Task: estimate the PET-MAD-S 1.6 (machine-learned potential) result for Sr4RhAg3 (R-3m).
Answer: cell volume per atom 28 A^3/atom

Q: What does r2SCAN give for fluorite-type PtAl2 (+2% uniaxial strain along [111])?
A: The density of states within about 0.2 eV of the Fermi energy is 0.379 states/eV per atom, the Fermi velocity averaged over the Fermi surface is 10.28 10⁵ m/s, the ΔE vs. the undeformed cell is 3.320 meV per atom and the uniaxial normal stress (compression negative) is 2.886 GPa.

Q: What does BLYP give for ordered LiAlSe0.5S1.5 (#1) (P1 order with 58% unlike pairs)?
A: The conduction-band effective mass is 0.31 m0.

Task: estimate the HSE06 result for Mg3BN3 (P4/mmm) (+0.75% biaxial strain in the (100) plane).
Answer: cell volume per atom 11 A^3/atom
Experiment gives unstrained Mg3BN3 (P63/mmc) a volume of 12.46 Å³/atom (diffraction).

Task: estimate the MEAM (force field) result for Cr3Ni (#223).
Answer: cell volume per atom 12 A^3/atom

Q: What does PBEsol give for ScV2B6 (#194)?
A: The cell volume per atom is 8 A^3/atom.

Q: What does v2-sregTM give for HfPd (#129) (+3% biaxial strain in the (110) plane)?
A: The density of states within about 0.2 eV of the Fermi energy is 0.905 states/eV per atom and the Fermi velocity averaged over the Fermi surface is 2.302 10⁵ m/s.

Task: estimate the r2SCAN+D3(BJ) result for C16H22O8 (#2) (at 1 GPa).
Answer: lattice parameter b 7.370 angstrom, c-axis length 9.013 angstrom, calculated density 1.458 g/cm^3, mean nearest-neighbour distance 1.142 angstrom, shortest O–neighbor distance in the first coordination shell 1.209 angstrom and longest center-to-vertex distance in the O coordination polyhedron 1.458 angstrom
Measurements on C16H22O8 (P-1) find a = 7.752, b = 9.354, c = 6.814 Å (293 K, X-ray diffraction, on the paper's own axes).